1. V2MoO8 (vanadium molybdenum oxide) [C2/m, #12]: DFT-PBEsol atomic volume 12.4 Å³/atom [experiment: V2MoO8 (Cmm2): volume 13.18 Å³/atom (diffraction)]
2. MoWPt4Si6 [Pm]: DFT-PBEsol DOS near EF (about ±0.4 eV) 0.210 states/eV per atom
3. CdIn2GeAs4 [I-42m, #121]: MACE-MPA-0 (machine-learned potential) c44 28.92 GPa, Hill-averaged Poisson ratio 0.329, vL (polycrystal) 3.871 km s⁻¹, polycrystalline transverse sound velocity 1.954 km s⁻¹, elastic Debye temperature θD 214.5 K
4. LaGaN2 (lanthanum gallium nitride) [P3_121, #152], -3.6% axial strain along [0001] at fixed cross-section: TASK electron effective mass 1.22 m0
5. MgIn2GaSn2 intermetallic [Ibam, #72]: r2SCAN+D3(BJ) formation energy per atom 0.00 eV per atom
6. NaAc2FeO6 (sodium actinium iron oxide) [Fm-3m, #225]: DFT-PBEsol (remark: not the ground state) electron effective mass 1.08 m0
7. SrNi2Ga2 intermetallic [Fddd, #70]: MACE-MPA-0 (machine-learned potential) Hill shear modulus 15.14 GPa, VRH Young's modulus 41.83 GPa, relative energy E_rel (reference: I4/mmm structure) -14.90 meV/atom, Hill-averaged Poisson ratio 0.381, vL (polycrystal) 3.653 km s⁻¹, polycrystalline transverse sound velocity 1.599 km s⁻¹
8. AgNi3Cu2 intermetallic [P-3m1, #164], using the CoNi3Cu2 cell parameters: DFT-PBEsol bulk modulus 283 GPa
9. C10H12Br2CuN4O2 [P-1, #2], pressure: 1 GPa: r2SCAN+D3(BJ)-ATM magnetic moment per atom 0.03 μ_B/atom
10. IrCu11 intermetallic [P-62m, #189]: SevenNet-l3i5 (machine-learned potential) lowest zone-center optical phonon frequency (negative if imaginary) 64.30 cm^-1
11. KAlSe2 (potassium aluminum selenide) [I-42d, #122]: DFT (LDA) calculated minimum direct energy gap 2.544 eV
12. Ir3GaB (iridium gallium boride) [R-3m, #166]: MACE-MPA-0 (machine-learned potential) formation energy per atom -0.25 eV per atom
13. CdI2-type zirconium(IV) telluride, -1% uniaxial strain parallel to [11-20]: rev-vdW-DF2 atomic volume 29.7 Å³/atom
14. vanadium digermanide (VGe2) [Pnma, #62]: DFT-r2SCAN reflectance (589 nm) 47.63 %, 589 nm refractive index 4.468, extinction coefficient at 589 nm 2.056, 193 nm refractive index 1.431, extinction coefficient at 193 nm 3.315
15. Ca2HgO3 [P-3m1]: mBEEF formation energy per atom -2.20 eV per atom
16. Al4InP2Sb3 [Imm2], +1.5% uniaxial strain along [001]: DFT-r2SCAN directionally averaged hole effective mass (harmonic mean) 0.234 m0, strain energy 1.232 meV/atom, uniaxial stress σ (positive in tension) 1.009 GPa